Within r2SCAN+rVV10, GaTeBr [Pnnm, no. 58] is found to have a V/N of 30.8 Å^3/atom.
Within r2SCAN+U, NiFe4Ti3O12 [P-1] is found to have a V/N of 10.4 Å^3/atom.
In experiments on LiBeSb (P63mc), the volume is 16.78 Å³/atom (diffraction). Within hybrid DFT (HSE06), LiBeSb [P6₃mc, no. 186] is found to have a V/N of 16.7 Å^3/atom.
HgCd₂I₆ [F222, no. 22] was studied in DFT-PBE, where its V/N equals 82.5 Å^3/atom.
Ni2FeOF5 [I41md] was studied in r2SCAN+U, where its V/N equals 11.1 Å^3/atom.
Cs₂LiScI₆ [P3̄m1, no. 164] was studied in r2SCAN+rVV10, where its V/N equals 39.7 Å^3/atom.
MgCdS₂ [Pna2₁, no. 33] was studied in r2SCAN+rVV10, where its V/N equals 23.7 Å^3/atom.
Experimentally, EuTe (Fm-3m) has a volume of 35.68 Å³/atom (diffraction). EuTe [P6₃/mmc, no. 194] was studied in r2SCAN+D3, where its V/N equals 35.2 Å^3/atom.
Within r2SCAN+rVV10, AgAuI₂ [I4̄2d, no. 122] is found to have a V/N of 33.7 Å^3/atom.
Within r2SCAN+U+rVV10, NaTiCl₃ [Fddd, no. 70] is found to have a V/N of 23.7 Å^3/atom.
VPS3 [P-31m] was studied in r2SCAN+rVV10, where its V/N equals 19.3 Å^3/atom.
Experiment gives Ca3UO6 (P21) a volume of 14.16 Å³/atom (diffraction). Within DFT (r2SCAN), Ca3UO6 [P21/c] is found to have a V/N of 14.1 Å^3/atom.
CsTl₃F₄ [P6₃mc, no. 186] was studied in DFT (r2SCAN), where its V/N equals 26.6 Å^3/atom.
BaAuSnGe2 [I4mm] was studied in DFT (r2SCAN), where its V/N equals 24.8 Å^3/atom.
BiSe2 [C2/m] was studied in HSE06+D3, where its V/N equals 27.8 Å^3/atom.
Within DFT (LDA), ZrFeAs [P6̄2m, no. 189] is found to have a V/N of 14.4 Å^3/atom.
Within r2SCAN+rVV10, TlNO₂ [P3₁21, no. 152] is found to have a V/N of 15.7 Å^3/atom.
Within DFT-PBE, Ca2Hf5O12 [P1] (no spin) is found to have a V/N of 12.7 Å^3/atom.
In experiments on LuPd3 (Pm-3m), the volume is 16.35 Å³/atom (diffraction). Within DFT-PBE, AuCu3-type LuPd₃ is found to have a V/N of 17.1 Å^3/atom.
Within DFT (r2SCAN), ThCr2Si2-type BaCo₂As₂ is found to have a V/N of 19.8 Å^3/atom.
Within r2SCAN+U, MnWMoO₇ [R3, no. 146] is found to have a V/N of 19.9 Å^3/atom.
ScCrF₅ [C2/c, no. 15] was studied in r2SCAN+U, where its V/N equals 14.8 Å^3/atom.
Y₂TcO₅ [C2/m, no. 12] was studied in DFT (r2SCAN), where its V/N equals 13.2 Å^3/atom.
Lu₄Fe₃O₁₂ [P1, no. 1] was studied in r2SCAN+U, where its V/N equals 11.6 Å^3/atom.